Computed values

## SnLiSc in F-43m, neutral vacancy on the Sc sublattice (V_Sc), 24-atom cell
GGA-PBE results
mean outward relaxation of the nearest neighbours around the defect: -0.863 Å
maximum atomic displacement in the host lattice: 0.863 Å

## PdRuSi₄ in R-3m, (11-20) slab, 4.0 Å film
GGA-PBE results
remark: doubtful: it includes the strain energy of another functional's geometry
surface energy σ: 1.0 J/m²

## PtCoCu6 in P4/mmm
GGA-PBE results
volume: 12 Å³ per atom

## Rh₂GeSi in Pmn2₁, (100) slab, 6.4 Å film
GGA-PBE results
DOS near E_F (about ±0.2 eV): 0.468 states/eV per atom

## Ru3Co2NiAl6 in P-3m1, (10-10) surface, 3.6 Å film
GGA-PBEsol results
surface energy σ: 2.8 J/m²

## SnGe in P3m1, Sn-site Ti (Ti_Sn) (site 2 of 3), 1 in 12
optB88-vdW results
DOS near E_F (about ±0.4 eV): 0.248 states/eV per atom

## Bi₂Cd₂O₄BrCl in Pm
r2SCAN+D3(BJ)-ATM results
effective mass of electrons: 0.58 m_0

## Al4PSbAs2 in Cm
GW (G0W0@PBEsol) results
theoretical energy gap: 1.6 eV

## NiCo₂Fe₃ in Cmmm
EAM (force field) results
remark: doubtful: it relaxed to a cell whose proportions differ from the given one's by over 8%
Voigt–Reuss–Hill shear modulus: 59.16 GPa
VRH Young's modulus: 158.8 GPa
Poisson's ratio (Hill): 0.342
longitudinal wave speed c_L in a polycrystal: 5.435 km/s
transverse wave speed c_T in a polycrystalline solid: 2.664 km/s
Θ_D (elastic): 395.5 K

## Sb₂SSeTe in R3m, sheet, 2 layers
MACE-MPA-0+D3(BJ) (machine-learned potential) results
cleaving energy: 0.5 J/m²

## SrFe2P4O14 in P-1
GGA-PBE results
remark: not the ground state
a-axis lattice constant: 4.889 Å
lattice constant b: 7.196 Å
cell length c: 8.034 Å
experiment: a = 4.795, b = 7.108, c = 7.83 Å (diffraction, on the paper's own axes)

## orthorhombic perovskite TiBaO₃, neutral interstitial F atom (Fᵢ), 30-atom cell, from the pure elements
GGA-PBE results
ΔE_f: 0.8 eV

## GaInSc₂Y₂N₆ in C2
GGA-PBEsol results
enthalpy of formation: -1.2 eV atom⁻¹

## Pb₂SeTe in Cm
LDA results
remark: doubtful: it includes the strain energy of another functional's geometry
enthalpy of formation: -0.4 eV atom⁻¹

## Ni₂GeSi in Pmn2₁
GGA-PBE results
volume: 13 Å³ per atom

## CSi₃ in R3m
LDA results
DOS near E_F (about ±0.2 eV): 0.222 states/eV per atom
average v_F: 8.000 10⁵ m/s

## GeSiN₂O in P2₁, (001) slab, 19.2 Å film
HSE06 results
theoretical direct gap E_g,dir: 4.527 eV

## C in Fd-3m, (111) slab, 4.1 Å film, hydrogen-capped
r²SCAN results
ionization potential (IP): 4.1 eV

## AuCu3-type Bi₃La
r²SCAN results
enthalpy of formation: -0.6 eV atom⁻¹

## alpha-InCuSe₂, (110) slab, 6.1 Å film
PET-OMat-S (machine-learned potential) results
surface energy σ: 0.3 J/m²

## AlGaCo₂, (110) film, about 8 Å thick, with In for the outermost Al
GGA-PBEsol results
avg. NN distance r_NN: 2.425 Å
distance between the outermost atomic planes: 7.017 Å
separation between a replacement atom and the closest atom in the rest of the thin film: 2.570 Å

## GeSi₅N₈ in Pm, neutral vacancy on the N sublattice (V_N) (site 8 of 8), 28-atom cell, from the pure elements
GGA-PBE results
remark: doubtful: it includes the strain energy of another functional's geometry
ΔE_f: 5.4 eV

## Mg4SiGe in R-3m, (11-20) surface, 4.5 Å film
HSE06 results
electron affinity χ: 3.1 eV

## CoFeB in Ima2
PET-OMat-S (machine-learned potential) results
lowest q = 0 optical phonon frequency ν_opt (minus sign if imaginary): 158.3 cm^-1

## θ-Ga₂Cu in P4/mmm, Cu-site Pt (Pt_Cu), 1 in 8
PET-OMat-S (machine-learned potential) results
substitution energy E_sub: -1.3 eV

## WTa in Cmmm, (100) slab, 9.6 Å film
EAM (force field) results
surface energy σ: 2.6 J/m²

## Mo₂S₃Se in Pm, neutral vacancy on the Mo sublattice (V_Mo) (next to 4 S and 2 Se), 36-atom cell, from the pure elements
rVV10 results
ΔE_f: 5.9 eV

## CdSnO3 in Pnma, (001) surface, 5.6 Å film
r2SCAN+D3(BJ) results
electron affinity χ: 5.2 eV

## rutile GeO₂ in P4₂/mnm, (100) slab, 4.4 Å film
HSE06@PBE results
electron affinity χ: 5.6 eV

## Zn₂SeTe in P3m1, (11-20) slab, 8.3 Å film
GGA-PBEsol results
avg. NN distance r_NN: 2.446 Å
extent of the slab's atomic coordinates along the surface normal: 6.940 Å
shortest interatomic distance: 2.371 Å

## Ti₃NbHf₂C₆ in C2/m, neutral vacancy on the C sublattice (V_C) (next to 2 Hf, 1 Nb and 3 Ti), 24-atom cell, from the pure elements
GGA-PBEsol results
remark: doubtful: it includes the strain energy of another functional's geometry
ΔE_f: 1.1 eV

## Si₂N₂O in Cmc2₁, O-site P (P_O), 16.7% P
HSE06@PBE results
theoretical widest band gap in the vicinity of the Fermi level: 3.190 eV
theoretical ε(lowest unoccupied) − ε(highest occupied): 2.091 eV
total spin moment per cell: 1 μ_B
maximum site-projected spin moment: 0.293 μ_B